Q: What does B3LYP give for Sr13YCu27PdO28 (space group P1)?
A: The V/N is 16 A^3/atom.

Q: What does r2SCAN give for rhombohedral tin selenohypodiphosphate (space group #148)?
A: The V/N is 29 A^3/atom.
Experiment gives Sn2P2Se6 (P21/c) a volume of 25.25 Å³/atom (diffraction).

Q: What does rev-vdW-DF2 give for tetragonal bismuth copper oxysulfide (space group #129)?
A: The V/N is 16 A^3/atom.

Q: What does r2SCAN give for Hf3N4 (space group R-3m)?
A: The density ρ is 10.40 g/cm3 and the energy relative to competing phases is 75 meV per atom.
Experimentally, Hf3N4 (cubic (c-Hf3N4), I-43d) has a density of 13.06 g/cm³.

Q: What does HSE06, as a correction to r2SCAN+rVV10 give for a (10-10)-oriented surface of wurtzite zinc oxide (space group #186)?
A: The HSE06 ionization potential of the most stable surface is 7.03 eV and the EA (HSE06) is 4.48 eV.
Experiment gives it an ionisation energy of 7.82 eV ((10-10) face) and an electron affinity of 4.6 eV (single crystal, (10-10) face, sputtered and annealed, extrapolated to time zero after annealing, ARUPS).

Q: What does PBEsol give for the (10-10) surface of Na3Ga3(TeO6)(AsO4)2 (space group P321)?
A: The valence band maximum below the vacuum level is 7.1 eV.

Task: estimate the r2SCAN result for a (131)-oriented surface of orthorhombic PdAl3 (space group #63).
Answer: surface energy γ 1.1 J m-2

Task: estimate the r2SCAN result for a (110)-oriented surface of tetragonal Nb4WReB4 (space group #83).
Answer: surface energy γ 3.5 J m-2

Task: estimate the r2SCAN result for a neutral indium vacancy defect (VIn) in Heusler NdAg2In (remark: 4f moments left out).
Answer: net moment change per monovacancy (ΔM_vac) 0.00 μ_B

Task: estimate the LDA result for trigonal LiIr2Pt2 (space group #164).
Answer: V/N 14 A^3/atom

Task: estimate the r2SCAN+rVV10 result for a (001)-oriented surface of monoclinic Cd6ZnSb2Te4 (space group #15).
Answer: surface energy γ 0.4 J m-2

Q: What does r2SCAN give for monoclinic ScS2 (space group #12)?
A: The density ρ is 3.07 g/cm3 and the cohesive energy per atom is 5.07 eV atom⁻¹.

Task: estimate the r2SCAN result for a (0001)-oriented surface of rhombohedral BaCaMgMoO6 (space group #146).
Answer: surface energy γ 1.1 J m-2

Q: What does r2SCAN give for tetragonal Cs2MgAlGe2 (space group #115)?
A: The formation energy per atom is -0.2 eV atom⁻¹.

Task: estimate the r2SCAN result for tetragonal Y3Pd15Bi2 (space group #123).
Answer: bulk elastic modulus 140 GPa

Q: What does r2SCAN give for monoclinic TiNbO4 (space group #4)?
A: The maximum magnetic moment on an individual atom is 0.34 μ_B, the μ_0M is 0.19 T, the absolute DOS spin polarization at E_F is 100 % and the lowest energy among non-FM spin configurations, referenced to FM is 8 meV per magnetic atom.

Q: What does r2SCAN+U give for Cr8PaTiSn7As7O48 (space group P1)?
A: The density ρ is 6.17 g/cm3 and the energy relative to competing phases is 44 meV per atom.

Q: What does r2SCAN give for hexagonal Ta2SiC (space group #194)?
A: The modulus of rigidity (G) is 120 GPa and the elastic modulus (E) is 309 GPa.

Task: estimate the r2SCAN result for cubic Sc6Pd16Ge7 (space group #225).
Answer: V/N 16 A^3/atom

Task: estimate the r2SCAN result for the (210) surface of TaFeGe (space group F-43m).
Answer: work function 4.3 eV

Q: What does r2SCAN+rVV10 give for KHf12B16Bi7 (space group P3m1)?
A: The V/N is 16 A^3/atom.

Task: estimate the r2SCAN+rVV10 result for NiAlF7 (space group P21).
Answer: V/N 11 A^3/atom

Task: estimate the r2SCAN+rVV10 result for a (010)-oriented surface of monoclinic cesium oxalate (space group #14).
Answer: valence band maximum below the vacuum level 4.4 eV

Task: estimate the r2SCAN result for monoclinic BaSc31S32 (space group #6).
Answer: specific surface energy of the easiest face in its most favourable termination 0.93 J m-2

Task: estimate the r2SCAN result for monoclinic K2TiO2(O2) (space group #15).
Answer: density ρ 3.05 g/cm3, energy relative to competing phases 20 meV per atom and cohesive energy per atom 4.79 eV atom⁻¹

Task: estimate the PBEsol result for tetragonal AgHg (space group #129).
Answer: magnetic moment 0.0 μB per atom

Task: estimate the r2SCAN result for AgCuO2 (space group R-3m).
Answer: formation energy per atom -0.5 eV atom⁻¹

Q: What does r2SCAN, from the elastic constants give for triclinic Zn14AuHf13O42 (space group #1)?
A: The polycrystalline longitudinal sound velocity is 5.84 km s⁻¹, the shear-wave speed in the polycrystal is 3.08 km s⁻¹ and the Debye temperature θ_D calculated from elastic constants is 454 K.

Q: What does r2SCAN give for hexagonal calcium selenide (space group #194)?
A: The density ρ is 3.73 g/cm3, the energy relative to competing phases is 77 meV per atom and the cohesive energy per atom is 4.55 eV atom⁻¹.
When CaSe (Fm-3m) is measured, the cohesive energy is 4.01 eV per atom. When CaSe (cubic, Fm-3m) is measured, the density is 3.8 g/cm³ (298 K).

Q: What does r2SCAN+rVV10 give for tetragonal Ag2AuTaTe4 (space group #111)?
A: The magnetic moment is 0.0 μB per atom.

Q: What does LDA give for orthorhombic Ga3Sn4Sb3O20 (space group #35) (elements: metals)?
A: The lowest antisite pair formation energy is 0.07 eV.

Q: What does HSE06 give for Cs8Hf2Zr2Ti11GeO35Te (space group P1)?
A: The computed E_gap is 3.8 eV.